Computed values

DFT-PBEsol gives zinc silicon nitride (ZnSiN₂) (P3m1, trigonal) ((0001) biaxial strain, ε = +1.5%) an E_strained − E_unstrained of 5.601 meV per atom and an average in-plane stress (tensile positive) of 5.748 GPa.
PET-OMat-S+D3(BJ) (machine-learned potential) predicts that KCoO2 (Cmme) has a volume of 14 Å³ per atom. Experimentally, KCoO2 (P4/nmm) has a volume of 14.36 Å³/atom (diffraction).
DFT (LDA) predicts that a 2D sheet of Rh1 S4 Ta1 has an electron affinity (EA) of 5.7 eV.
rev-vdW-DF2 predicts that B1 lead(II) telluride has a Hill shear modulus of 25.35 GPa, a VRH Young's modulus of 63.18 GPa, a stiffness matrix element C11 of 116.9 GPa, a stiffness matrix element C12 of 3.76 GPa and a stiffness matrix element C44 of 13.81 GPa. In experiments on it, the shear modulus is 21.1 GPa (300 K, ultrasonic pulse-echo), the Young's modulus is 58 GPa, the C11 is 108 GPa (303.2 K, measured by Houston et al.), the C12 is 7.64 GPa (altaite, 298 K) and the C44 is 13.43 GPa (rock salt, 300 K).
DFT-PBE gives ordered In₀.₅Ga₀.₅Bi (P4/mmm, tetragonal) ((001) biaxial strain, ε = +1.5%) a lattice constant a of 4.094 Å, a lattice parameter c of 6.813 Å, a density of 8.763 g/cm^3, a mean distance to the closest neighbouring atom of 3.328 Å, a min. Bi–1NN distance of 3.298 Å and a largest Bi–ligand distance in the first coordination shell of 4.094 Å.
DFT-PBEsol gives Cu2O (Pn-3m) (-3% uniaxial strain along [111]) a lowest Γ-point phonon frequency excluding acoustic modes (imaginary reported as negative) of 56.67 cm⁻¹.
PET-MAD-S 1.6 (machine-learned potential) gives Cu3 Rb1 S2 (C2/m, monoclinic) an enthalpy of formation of -0.6 eV atom⁻¹.
PBEsol0 predicts that Li2TaNbO6 (R3) (-0.8% biaxial strain in the (0001) plane) has a calculated Eg (direct) of 5.764 eV.
revPBE gives Co2 Fe1 Ni1 (R3̄m, rhombohedral) a magnetic moment of 1.6 μ_B/atom.
Tersoff (force field) predicts that Ge5Si (Imm2) (+1% biaxial strain in the (001) plane, other dimensions held) (remark: without LO-TO splitting) has a highest phonon wavenumber at q = 0 (without LO–TO splitting) of 418 cm⁻¹.
DFT-PBEsol gives As1 Bi1 Cd3 (Cmme, orthorhombic) a D(E) averaged from about 0.2 eV below to about 0.2 eV above EF of 0.345 states/eV per atom.
DFT-PBE gives Nb1 O8 Ti2 V1 (Immm, orthorhombic) ((010) biaxial strain, ε = -0.8%) a D(E) averaged from about 0.4 eV below to about 0.4 eV above EF of 0.333 states/eV per atom, a spin polarization near EF of 78.04 % and a max. atomic spin moment ms of 1.681 μB.
DFT (r2SCAN) gives Hg2 O9 V2 Zn2 (P3̄c1, trigonal) a magnetic moment of 0.0 μ_B/atom.
MACE-MPA-0 (machine-learned potential) predicts that BaCuCoAs2 (I-4m2) (-3% biaxial strain in the (001) plane, other dimensions held) has an E_strained − E_unstrained of 15.85 meV per atom and an average in-plane stress (tensile positive) of -4.429 GPa.
rSCAN gives Cr1 Li2 Te2 (P4̄m2, tetragonal) a D(E) averaged from about 0.2 eV below to about 0.2 eV above EF of 0.374 states/eV per atom, a spin polarization near EF of 100 % and a max. atomic spin moment ms of 3.878 μB.
revTPSS predicts that Pb4 S1 Sn1 Te4 (R3m, rhombohedral) (remark: doubtful) has a reciprocal of the direction-averaged inverse hole effective mass of 0.110 m0.
DFT-PBEsol predicts that a 2D sheet of Bi1 Ge1 Sc1 Se4 (remark: doubtful) has an electron affinity (EA) of 5.3 eV.
DFT-PBE gives Eu2STe (P4/mmm) (-1% uniaxial strain along [001]) an average electron speed at the Fermi level of 1.307 10⁵ m/s, a max. atomic spin moment ms of 6.601 μB, an E_strained − E_unstrained of 1.295 meV per atom and a uniaxial normal stress (compression negative) of -1.129 GPa.
DFT-PBE predicts that LaIn2N3 (P-3m1) has a lowest Γ-point phonon frequency excluding acoustic modes (imaginary reported as negative) of 65.27 cm⁻¹.
DFT-PBEsol gives CdZn2Sn (F-43m) a volume of 20 Å³ per atom.
PW91 gives ordered GeS₀.₃₇₅Se₀.₆₂₅ (C2/m, monoclinic) a volume of 22 Å³ per atom.
LAK predicts that CaCdSi2O6 (C2/c) (on the lattice of CaZnSi2O6) has a calculated band gap of 5.0 eV.
r2SCAN+rVV10 gives ordered Hf₀.₅Ti₀.₅O₂ (I4̄m2, tetragonal) ((100) biaxial strain, ε = -1%) a calculated Eg (direct) of 2.846 eV.
DFT-PBEsol predicts that manganese monosulfide (MnS) (Fm3̄m, cubic) (remark: not the ground state) has a stiffness matrix element C12 of 15.39 GPa, a stiffness matrix element C44 of 34.99 GPa, a max. atomic spin moment ms of 3.876 μB, a Poisson's ratio (Voigt–Reuss–Hill average) of 0.201, an aggregate compressional wave velocity VP of 5.113 km/s and an aggregate shear-wave velocity VS of 3.129 km/s. Measurements on it find a C12 of 74 GPa (NaCl structure), a C44 of 52 GPa (NaCl structure) and an ordered moment of 5 μB (α, for Mn, low temperature, neutron diffraction).